DFT results

compound; symmetry; case; method; remark; result; experimental value
TaTiN2; P3m1; -; DFT-PBEsol; -; "D(E) averaged from about 0.2 eV below to about 0.2 eV above E_F 0.705 states/eV per atom; average electron speed at the Fermi level 2.799 10⁵ m/s"; -
inverse perovskite InLa3N; -; -; DFT-PBE; -; D(E) averaged from about 0.2 eV below to about 0.2 eV above E_F 0.515 states/eV per atom; -
GeSiO4; P-3m1; at 4 GPa; DFT-PBE; doubtful; hole effective mass m_h* harmonically averaged over directions 1.931 m0; -
Ir8HfSc3; R3m; -; DFT-r2SCAN; -; volume 16.6 Å3/atom; -
TaSnSe4; P-3m1; +3% biaxial strain in the (0001) plane; PBE+D3(BJ); -; strain perpendicular to the (0001) plane -1.918 %; -
Al2Ga4P3As3; P3m1; -; GFN1-xTB (tight binding); without LO-TO splitting; highest Γ-point phonon frequency 376 cm^-1; -
Pb2Au4P3Sb; Cm; -; DFT-PBEsol; -; ΔH_f -0.03 eV/atom; -
Ag3NbS4; P-43m; -; DFT-PBE; -; "lowest optical-branch frequency at the BZ center (negative for an imaginary mode) 45.81 cm^-1; direction-averaged optical dielectric constant 4.881; mean long-wavelength refractive index 2.209; linear birefringence (e-ray index minus o-ray index) 0.000"; -
HfNbSi; Pnma; -; MACE-MPA-0 (machine-learned potential); without LO-TO splitting; highest Γ-point phonon frequency 357 cm^-1; -
Ge4SSe2Te; Pm; +1.5% uniaxial strain along [001]; DFT-HSE06; -; theoretical band gap E_g 1.00 eV; -
MoW2Ta2S10; -; two-dimensional (2D) nanosheet; DFT-PBEsol; -; D(E) averaged from about 0.2 eV below to about 0.2 eV above E_F 0.352 states/eV per atom; -
ordered Hf0.5Zr0.5O2; P-4m2; +0.8% uniaxial strain along [001]; GW (G₀W₀@LDA); -; theoretical band gap E_g 6.14 eV; -
Mo6SbS8; R-3; +4.5% biaxial strain in the (0001) plane; CHGNet 0.3.0 (machine-learned potential); -; volume 20.2 Å3/atom; -
hafnium oxide; Pbcn; -; DFT-PBE; doubtful: it includes the strain energy of another functional's geometry; total energy with respect to the Pa-3 structure -131.7 meV atom⁻¹; -
dinickel boride; I4/mcm; -; PET-OMat-S (machine-learned potential); -; volume 8.7 Å3/atom; volume 8.82 Å³/atom (diffraction)
SnSSe; P-3m1; -; PBE+D3(BJ); -; theoretical band gap E_g 0.56 eV; SnSSe (alloy, P-3m1): band gap 1.59 eV (nanostructure, diffuse reflectance)
ordered Ta3Ge0.5Si0.5; Pm-3; -2% biaxial strain in the (001) plane; DFT-r2SCAN; -; "volumetric mass density 14.97 g/cm³; average distance from each atom to its closest neighbor 2.590 Å; minimum distance from Ge to its nearest neighbors 2.820 Å; longest Ge–neighbour distance in the first coordination sphere 2.890 Å; strain perpendicular to the (001) plane 1.644 %"; -
FeScCl6; -; two-dimensional (2D) nanosheet, +2% biaxial strain in its plane; DFT-PBEsol; doubtful; electron effective mass m* 4.24 m0; -
InAlPAs; R3m; +1.6% biaxial strain in the (11-20) plane; DFT (LDA); -; theoretical direct band gap 0.576 eV; -
ordered In0.5Ga0.5Te; R3m; -; r2SCAN+D3(BJ); doubtful: it includes the strain energy of another functional's geometry; ΔH_f -0.41 eV/atom; -
TiHfMgBaO6; F-43m; -; DFT-PBE; -; ΔH_f -2.83 eV/atom; -
ordered EuSe0.5Te0.5; R-3m; -0.8% biaxial strain in the (0001) plane; DFT-PBE; -; total magnetic moment per atom 3.49 μB/atom; -
BiCuAg2; P3m1; -; BLYP; doubtful: it includes the strain energy of another functional's geometry; ΔH_f 0.27 eV/atom; -
rock-salt yttrium arsenide; Fm-3m; -; DFT-PBE; without LO-TO splitting; highest Γ-point phonon frequency 177 cm^-1; -